Calculated properties

Within r2SCAN, BaCe4Y4 (I4/mmm) is found to have a softest optical mode frequency at q = 0 (negative if unstable) of 55.69 cm-1.

BaMg2P2O8 (P-3) (-2% biaxial strain in the (0001) plane) was studied in HSE06 (remark: doubtful), where its hole effective mass (harmonic mean over directions) equals 5.047 m_0.

Within MACE-MPA-0 (machine-learned potential), Ni₆MnMo (P6̄m2) (remark: without LO-TO splitting) is found to have a highest-frequency Γ mode without LO–TO splitting of 261 cm-1.

Within BEEF-vdW, Sc3MoCo4 (P4/mmm) is found to have a N(E) within ~0.2 eV of E_F of 0.586 states/eV per atom, a degree of spin polarisation around E_F of 54.51 % and a maximum atom-resolved spin moment of 1.287 Bohr magnetons.

Fe3Al (Fm-3m) was studied in TM, where its volume equals 11.5 A^3/atom.

Ta2WB6 (R-3m) (+1% uniaxial strain along [11-20]) was studied in PET-OMat-S (machine-learned potential), where its total energy per atom referenced to zero strain equals 1.238 meV per atom and its axial stress under uniaxial loading (tensile positive) equals 4.420 GPa.

MgCaSb (I4/mmm) (-3% [001] uniaxial strain, lateral dimensions fixed) was studied in PET-OMat-S (machine-learned potential), where its total energy per atom referenced to zero strain equals 7.327 meV per atom and its axial stress under uniaxial loading (tensile positive) equals -2.995 GPa.

MoNb₂Hf (Immm) (cell parameters taken from TiNb₂Mo) was studied in WC, where its N(E) within ~0.2 eV of E_F equals 1.082 states/eV per atom and its mean Fermi speed equals 4.308 10⁵ m/s.

Within TPSS, orthorhombic-I ZrO₂ is found to have a calculated smallest valence-to-conduction band gap at the same k-point of 4.013 eV. Measurements on ZrO2 (monoclinic, P21/c) find a smallest direct gap of 5.3 eV (electron energy loss spectroscopy).

Within PBEsol, Sc5GaN6 (C2/m) (remark: doubtful) is found to have an effective mass of electrons of 0.27 m_0.

Within LDA, CBrN (R3m) is found to have a softest optical mode frequency at q = 0 (negative if unstable) of 155.5 cm-1.

Co₈W₂TiTa (P3m1) was studied in r2SCAN, where its c33 equals 482.1 GPa, its c44 equals 84.81 GPa, its polycrystalline Poisson's ratio ν (Hill average) equals 0.310, its longitudinal sound velocity v_l (polycrystalline) equals 5.969 km/s, its transverse acoustic velocity v_T in polycrystalline form equals 3.130 km/s and its elastic Debye temperature θ_D equals 456.6 K.

Within PET-OMAD-S (machine-learned potential), PdSnTe₃Se (P3m1) is found to have a volume of 25.3 A^3/atom.

Within r2SCAN+D3(BJ), CTe₂ (Pnma) is found to have a formation enthalpy of 1.12 eV/atom.

Within r2SCAN, Cu2GeTe3 (Imm2) (+1% uniaxial strain along [001]) is found to have a volume of 26.9 A^3/atom.

Within HSE06, MnAg₂BaS₄ (I222) is found to have a N(E) within ~0.2 eV of E_F of 0.206 states/eV per atom, a degree of spin polarisation around E_F of 68.01 % and a maximum atom-resolved spin moment of 3.600 Bohr magnetons.